HfMoN2 in P-6m2, -4.5% biaxial strain in the (0001) plane
functional: r2SCAN
volume: 11.7 Å³/atom

cubic GeO₃Ti
functional: PBEsol
remark: doubtful
hole mass (harmonic mean over directions): 1.415 m_e

AgORb in I4/mmm, (100) in-plane biaxial strain of -1.5%
functional: PET-OMat-S (machine-learned potential)
volume: 25.1 Å³/atom
lab value: unstrained AgORb (I4/mmm): volume 23.74 Å³/atom (diffraction)

B₂NP in P3m1, biaxially strained by +2% in the (112̄0) plane, cell otherwise fixed
functional: GW (G0W0 from PBE)
computed band gap: 1.30 eV

Ta2NbTiN4 in P3m1, -0.5% biaxial strain in the (0001) plane
functional: PBEsol
density of states within about 0.4 eV of the Fermi level: 0.300 states/eV per atom
energy relative to the unstrained cell: 1.146 meV/atom
mean in-plane stress, positive in tension: -3.839 GPa

BiSbSe₃ in Cc, (100) in-plane biaxial strain of -1%
functional: HSE06@PBE
computed band gap: 1.16 eV

Bi4Se3Te3 in Pm, +1% biaxial strain in the (001) plane
functional: HSE06
remark: doubtful: the k-points may have missed a band edge, or a crossing of bands
computed band gap: 1.09 eV

LaO₂STi in P4/mmm, at p = 8 GPa
functional: AM05
density of states within about 0.2 eV of the Fermi level: 0.348 states/eV per atom

Br₃RbSn in Pm3̄m, (111) in-plane biaxial strain of +0.5%
functional: PBE
lattice constant a: 5.886 Å
density: 3.615 g/cm³
mean distance to the nearest neighbour: 3.183 Å
shortest distance from Rb to its first shell of neighbours: 4.146 Å
longest distance from Rb to its first shell of neighbours: 4.178 Å
strain normal to the (111) plane: -0.670 %

Mn₃NSn in R3̄m, biaxially strained by +2.4% in the (0001) plane, cell otherwise fixed
functional: PBE
mean distance to the nearest neighbour: 2.186 Å
shortest distance from N to its first shell of neighbours: 2.021 Å
longest distance from N to its first shell of neighbours: 2.021 Å

Cl₂Co, two-dimensional crystal, uniaxially strained in-plane by +0.5%, normal to a shortest lattice vector
functional: PBE
largest spin moment on one atom: 2.467 μB
energy relative to the unstrained cell: -0.193 meV/atom
uniaxial stress, positive in tension: 0.186 N/m

LuO₃Y in P3m1, (112̄0) in-plane biaxial strain of -2%
functional: HSE06@PBE
computed smallest direct gap: 6.055 eV

Cs₂F₄I₂Pd in C2/m, under uniaxial strain of -1% in the [010] direction
functional: PBEsol
hole mass (harmonic mean over directions): 0.260 m_e

AuO₄Re in I4₁/a, fixed AgReO₄ cell
functional: PBEsol+U
electron effective mass: 0.55 m_e

Na4SSe in P4/mmm
functional: GW (G0W0 from PBE)
computed smallest direct gap: 3.911 eV

AgAl₄Ni₃ in Cmmm, (001) in-plane biaxial strain of -1.5%
functional: CHGNet 0.3.0 (machine-learned potential)
volume: 13.0 Å³/atom

S₂SnZn in R3m
functional: rev-vdW-DF2
computed smallest direct gap: 1.170 eV

Hf₂N₄Si in Cc
functional: PET-OMat-S (machine-learned potential)
volume: 11.8 Å³/atom

SSe₂Te₃Zn₆ in P3m1
functional: PBEsol
density: 5.452 g/cm³
mean distance to the nearest neighbour: 2.458 Å
lattice constant a: 4.108 Å
lattice constant c: 20.11 Å
mean distance from the Zn site to its 4 nearest neighbours: 2.518 Å

GeN₄Si₂ in Imma, (001) in-plane biaxial strain of +1.6%
functional: PBEsol
electron effective mass: 0.32 m_e

NbTi in Pm3̄m, fixed NbRu cell
functional: LDA
density of states within about 0.2 eV of the Fermi level: 1.616 states/eV per atom
mean Fermi velocity: 4.626 10⁵ m/s

TaNbMoSi6 in P2221, P2221 order with 100% unlike pairs
functional: PBE
remark: doubtful: it includes the strain energy of another functional's geometry
formation energy: -0.49 eV/atom

TiSnS2Se2 in P3m1, on the lattice of HfSnS2Se2
functional: r2SCAN+D3(BJ)
computed band gap: 0.59 eV

10H-SZn, under uniaxial strain of -1.2% in the [0001] direction
functional: LDA
computed band gap: 2.05 eV
lab value: unstrained SZn (phase not stated): band gap 3.6 eV (bulk)